Computed values

[PBEsol] VNbO₄ (I-4m2), (110)-layered antiferromagnetic order: mass per unit volume = 4.901 g/cm³, average nearest-neighbour interatomic distance = 1.971 Å
[PBEsol] InGa₂N₃ (C222₁): E_f = -0.35 eV atom⁻¹
[PET-OMAD-S+D3(BJ) (machine-learned potential)] BiSb₃S₆ (R3m): c44 = 33.22 GPa
[MACE-MPA-0 (machine-learned potential)] delta-MoN (P63mc), +2% biaxial strain in the (0001) plane: average volume per atom = 10.2 Å^3/atom; vs lab value: unstrained MoN (P63mc): volume = 10.01 Å³/atom (diffraction)
[PET-OMat-S (machine-learned potential)] B3AlAs2Bi2 (Cm): average volume per atom = 19.7 Å^3/atom
[PBEsol] Ag₂HgSnSe₄ (I-42m): E_f = -0.20 eV atom⁻¹
[SevenNet-0 (machine-learned potential)] ordered Ba₀.₅Ca₀.₅SnO₃ (Amm2) (remark: without LO-TO splitting): ω_max(Γ) = 682 cm^-1
[PBEsol] InGa2AlSb4 (Pmm2), -1.5% uniaxial strain along [100]: average volume per atom = 29.9 Å^3/atom
[PBEsol] Ni, ε_biax = -1% in the (111) plane: net spin moment = 0.61 Bohr magnetons per atom; vs lab value: unstrained Ni (fcc, Fm-3m): saturation moment per atom = 0.6 μB
[PBE] In₂Ga₅As₇ (Cm), Cm site ordering, fraction of unlike pairs = 48%: a = 13.79 Å, b = 4.155 Å, length of lattice vector c = 12.50 Å, mass per unit volume = 5.138 g/cm³, average nearest-neighbour interatomic distance = 2.519 Å, lattice parameter β (conventional cell) = 95.84 deg
[PBE+U] Pt₄V₂Nb₂O₁₃ (Imm2): maximum local spin moment = 1.150 μB
[r2SCAN] K₂Ti₃VO₉ (C2/m): maximum local spin moment = 1.000 μB